First-principles data

Hf5Si3N (space group P6_3/mcm, No. 193) by GGA-PBEsol → B0 175 GPa
Zn2MnO3 (space group Pmc21) by r²SCAN → B0 138 GPa
Hf3P (space group I-4, No. 82) by r²SCAN → B0 143 GPa
alpha-WB by r²SCAN → B0 362 GPa [measured: bulk modulus = 381 GPa (powder, radial X-ray diffraction in a diamond anvil cell to 36 GPa)]
Cd16O3S13 (space group P-4m2, No. 115) by r2SCAN+rVV10 → B0 70 GPa
RaLaFe2O5 (space group Pmma, No. 51) by r2SCAN+U → B0 130 GPa
La4Au2O9 (space group P-42_1c, No. 114) by r²SCAN → B0 111 GPa
MgNb2O4 (space group Pnnm) by GGA-PBEsol → B0 174 GPa